crystal	space group	case	theory	remark	result	experiment
KO₄Cl	F4̄3m	at 4.5 GPa	PBE+D3(BJ)	-	volume per atom 15.2 Å3/atom	KO4Cl (F-43m) at ambient pressure: volume 17.37 Å³/atom (diffraction)
wurtzite CdTe	P63mc	-	HSE06@PBE	-	computed band-gap energy 1.29 eV	CdTe (wurtzite, P63mc): band gap 1.53 eV (nanostructure, micro-photoluminescence)
zincblende AlAs	-	-	TPSS	-	volume per atom 23.2 Å3/atom	volume 22.67 Å³/atom (diffraction)
ZnMnTe₂	P3̄m1	-	DFT (PBEsol)	not the ground state	density of states within about 0.2 eV of the Fermi energy 0.536 states/eV per atom; average band velocity magnitude at EF 4.147 10⁵ m/s; degree of spin polarisation around EF -0.21 %; largest on-site spin moment 3.990 μB	-
WZrS₂Te₂	P6̄m2	-	r²SCAN+rVV10	-	volume per atom 22.6 Å3/atom	-
Pt₂PdNiSi₄	Pm	-	LAK	-	density of states within about 0.2 eV of the Fermi energy 0.269 states/eV per atom	-
PbBr₂	P6₃mc	-	GW (G₀W₀@PBE)	-	computed Eg (direct) 3.548 eV	PbBr2 (Pnma): optical gap 3.93 eV (8 K, two-photon excitation spectroscopy)
ordered LiMg₀.₅Cd₀.₅	Fm3̄m	-	PET-MAD-S 1.6 (machine-learned potential)	-	lowest Γ-point phonon frequency excluding acoustic modes (imaginary reported as negative) 132.3 cm-1	-
Mn2TiSnO6	R3	on the lattice of Mn2ZrSnO6	DFT (PBE)	-	magnetic moment per atom 0.00 μ_B/atom	-
ordered Sn₀.₅Ge₀.₁Si₀.₄	R3m	-1% biaxial strain in the (11-20) plane	DFT (PBE)	-	density of states within about 0.2 eV of the Fermi energy 0.164 states/eV per atom	-
Ca₃HfZr₂O₉	Cmmm	-	DFT-LDA	-	electron effective mass m* 0.52 m0	-
PbSc2NbO6	R32	-	DFT (PBEsol)	-	volume per atom 12.7 Å3/atom	-
Sn₂SbAuTe₅	P3m1	-	DFT-LDA	-	density of states within about 0.2 eV of the Fermi energy 0.555 states/eV per atom	-
half-Heusler HfPtGe	F4̄3m	-	r2SCAN meta-GGA	-	harmonic average of the effective mass of holes over crystal directions 0.311 m0	-
GdB5C	P4mm	on the lattice of LaB5C	DFT (PBE)	-	electronic density of states at the Fermi level N(EF) 0.357 states/eV per atom; degree of spin polarisation around EF -47.75 %; largest on-site spin moment 6.534 μB	-
GaAl₂N₃	P3m1	-	DFT (PBE)	-	harmonic average of the effective mass of holes over crystal directions 0.712 m0	-
NbMo₃S₃Se₂Te₃	Pm	+0.75% uniaxial strain along [100]	PBE+D3(BJ)	-	strain-induced change in total energy 0.338 meV/atom; axial stress under uniaxial loading (tensile positive) 0.956 GPa	-
cristobalite-type BPO₄	I4̄	-0.5% uniaxial strain along [110]	r2SCAN meta-GGA	without LO-TO splitting	top zone-centre optical mode 1127 cm-1	-
Mn₂AsCl	P4mm	+2.4% biaxial strain in the (001) plane	PBEsol+SOC	-	largest on-site spin moment 3.590 μB	-
K₂SeBr₆	Fm3̄m	-	r2SCAN meta-GGA	-	computed band-gap energy 1.81 eV	-
Pb6S5Se	P-3m1	+1.2% biaxial strain in the (0001) plane	DFT (PBE)	-	strain-induced change in total energy 1.853 meV/atom; average in-plane stress (σxx + σyy)/2 (tensile > 0) 0.920 GPa	-
SnSiO4	C2221	-	HSE06@PBE	-	computed band-gap energy 4.84 eV	-
ZrVSiGe	Pmm2	-	WC	-	density of states within about 0.2 eV of the Fermi energy 0.540 states/eV per atom	-
2H-GaSb	-	-1% biaxial strain in the (10-10) plane	PET-OMAD-S (machine-learned potential)	-	lowest Γ-point phonon frequency excluding acoustic modes (imaginary reported as negative) 38.87 cm-1	-